Calculated properties

When C16H8F6O6S2 in P-1, no. 2 (at 1.5 GPa) is calculated with HSE06+D3, the maximum distance from H to its first-shell neighbors is 1.080 Å.
We ran PBE0-1/3 on C5H5NTe3 in P-1, no. 2 (at 1.5 GPa) (remark: doubtful) and found that its theoretical minimum direct band gap is 1.930 eV.
When Mg3CrO6 in R3 is calculated with HSE06, the theoretical minimum direct band gap is 2.143 eV.
In experiments on TiC (Fm-3m) at ambient pressure, the volume is 10.13 Å³/atom (diffraction). We ran BLYP on TiC in P6_3/mmc, no. 194 (at 2 GPa) and found that its atomic volume is 11.0 Å3/atom.
When Mn2BaPAs in I4mm, no. 107 is calculated with LDA, the DOS within ~0.2 eV of EF is 0.679 states/eV per atom, the spin polarization near EF is -30.23 %, the highest spin magnetic moment among all atomic sites is 1.432 μ_B, the magneto-crystalline anisotropy energy per atom (positive values indicate an easy axis) is 0.114 meV/atom, the magneto-crystalline anisotropy energy (MAE) per volume (positive values favour an easy axis) is 0.981 MJ/m³ and the local orbital moment on the most magnetic species is 0.042 μ_B.
When MgMoN2 in P63/mmc (-1.5% biaxial strain in the (0001) plane) is calculated with CHGNet 0.3.0+D3(BJ) (machine-learned potential), the energy relative to the unstrained structure is 5.233 meV/atom and the mean in-plane normal stress in the tension-positive convention is -5.413 GPa.
When Ni3Ag2PtCu9 in Cm is calculated with EAM (force field), the lowest optical phonon frequency at Γ (imaginary shown as negative) is 47.95 cm-1.
When CoW5 in Cmmm, no. 65 (-1.5% uniaxial strain along [100]) is calculated with BEEF-vdW, the DOS within ~0.2 eV of EF is 0.811 states/eV per atom, the spin polarization near EF is -29.37 % and the highest spin magnetic moment among all atomic sites is 1.308 μ_B.
When Pt6FeIr in P-3m1 is calculated with MACE-MPA-0 (machine-learned potential), the lowest optical phonon frequency at Γ (imaginary shown as negative) is 40.65 cm-1.
When AlGaAu2Y in P4/nmm, no. 129 is calculated with r2SCAN (remark: doubtful: two programs disagree under PBEsol), the RI at 193 nm is 1.077.
When FeN3O3Br in P6_3mc, no. 186 (at 3 GPa) is calculated with rVV10, the atomic volume is 15.1 Å3/atom.
We ran TM on KCN in R3m, no. 160 and found that its harmonic mean of the directional hole effective masses is 3.716 m₀.
We ran r2SCAN+D3(BJ) on CsCuC2 in P4/mmm and found that its formation energy from the elements is 0.24 eV/atom.
When NiRu5W2 in Amm2, no. 38 is calculated with r2SCAN, the crystallographic density Dx is 14.14 g/cc, the average nearest-neighbour interatomic distance is 2.650 Å, the unit-cell parameter a is 4.300 Å, the b-axis length is 5.441 Å, the c-axis length is 9.355 Å and the average distance from the Ni site to its 12 nearest neighbors is 2.674 Å.
We ran PBEsol on Be2SrNa2F8 in R-3m, no. 166 and found that its theoretical minimum direct band gap is 7.018 eV.
When TaLaO4 in Pbca, no. 61 (+2.4% biaxial strain in the (001) plane, other dimensions held) is calculated with PET-OMAD-S (machine-learned potential) (remark: doubtful), the energy relative to the unstrained structure is 17.45 meV/atom and the mean in-plane normal stress in the tension-positive convention is 7.475 GPa.